DFT results

Calculations on tetragonal KSbF₆ (space group P4₂/mcm, No. 132) (at 10 GPa) with DFT (PBEsol) yield a volume of 13 Å³ per atom.
With DFT (PBEsol), we obtain for Sr3Ru2O7 (space group I4/mmm) a lattice constant a of 3.902 Å, a lattice constant c of 20.30 Å, a density of 6.199 g/cm³ and a mean distance to the nearest neighbour of 2.107 Å. Experiment gives it a = 3.89, c = 20.552 Å (diffraction).
With PBE+U, we obtain for SrFe₂TiO₆ (space group R3, No. 146) a magnetic moment of 0.0 μB per atom.
With r2SCAN meta-GGA, we obtain for K₂SnCl₆ (space group P2₁/c, No. 14) (+0.8% biaxial strain in the (010) plane) an electron effective mass of 0.77 electron masses.
With r2SCAN+rVV10, we obtain for ScInO₃ (space group Cc, No. 9) an electron effective mass of 0.40 electron masses.
With DFT (PBE), we obtain for K₈SeS₃ (space group Pm-3m, No. 221) a volume of 36 Å³ per atom.
Calculations on In₄PAs₃ (space group Pmm2, No. 25) (+3.6% biaxial strain in the (001) plane, other dimensions held) with DFT (PBE) yield a lowest optical phonon at the zone centre (negative if imaginary) of 52.28 cm⁻¹.
With PBEsol+U, we obtain for TiIr₃O₈ (space group C2/m, No. 12) (at 10 GPa) a density of states within about 0.4 eV of the Fermi level of 0.408 states/eV per atom.
Calculations on RhCo (space group P-6m2, No. 187) with SevenNet-l3i5 (machine-learned potential) yield a volume of 13 Å³ per atom.
With DFT (PBE), we obtain for Ga₂BAs₃ (space group Imm2, No. 44) a volume of 20 Å³ per atom.
With MACE-MPA-0 (machine-learned potential), we obtain for a free-standing 2D crystal of BN (+0.75% biaxial strain in its plane) (remark: without LO-TO splitting) a highest zone-center phonon of 730 cm⁻¹.
With HSEsol, we obtain for ZrSiN₂O (space group Cc, No. 9) a theoretical smallest direct gap of 4.579 eV.
Calculations on orthorhombic perovskite RbNbO₃ with DFT (PBEsol) yield a bulk modulus of 107 GPa.
Calculations on Ge₄SSe₃ (space group Pm, No. 6) (+1% uniaxial strain along [001]) with rev-vdW-DF2 yield a lattice constant a of 4.357 Å, a lattice constant b of 3.843 Å, a lattice constant c of 10.99 Å, a density of 5.050 g/cm³, a mean distance to the nearest neighbour of 2.544 Å and a shortest distance from Se to its first shell of neighbours of 2.587 Å.
Calculations on CuCr₄VS₈ (space group F-43m, No. 216) (+3% biaxial strain in the (001) plane, other dimensions held) with MACE-MPA-0 (machine-learned potential) (remark: not the ground state) yield an energy relative to the unstrained cell of 17.18 meV/atom and a mean in-plane stress, positive in tension of 4.856 GPa.
With PBE+D3, we obtain for Au₃As (space group Pm-3m, No. 221) (remark: doubtful) a mean Fermi velocity of 8.964 10⁵ m/s.
Calculations on Sn3Si5 (space group Cmm2) with SCAN yield a formation energy of 0.2 eV per atom.
With PW91, we obtain for Li8VO6 (space group R-3) (+1.5% biaxial strain in the (0001) plane) a theoretical band gap of 0.0 eV.
Calculations on BaPbNb₂O₆ (space group P4/mmm, No. 123) with LDA+U yield a density of states within about 0.2 eV of the Fermi level of 0.293 states/eV per atom.
With DFT (PBEsol), we obtain for InGaO₃ (space group R32, No. 155) (-1% biaxial strain in the (0001) plane) a volume of 11 Å³ per atom. Experimentally, unstrained InGaO3 (P63/mmc) has a volume of 11.42 Å³/atom (diffraction).
Calculations on SnGe (space group P6₃mc, No. 186) (+2.4% uniaxial strain along [0001], other dimensions held) with MACE-MPA-0 (machine-learned potential) yield an energy relative to the unstrained cell of 5.074 meV/atom and a uniaxial stress, positive in tension of 2.232 GPa.
Calculations on W₉Zr (space group P-6m2, No. 187) with DFT (PBEsol) yield a density of states within about 0.2 eV of the Fermi level of 1.014 states/eV per atom.
With DFT (PBEsol), we obtain for Pb₂HgF₆ (space group I4/mmm, No. 139) (remark: doubtful) a theoretical band gap of 1.0 eV.
Calculations on ZrGeSi (space group Fdd2, No. 43) with PET-MAD-S 1.6 (machine-learned potential) yield a volume of 17 Å³ per atom.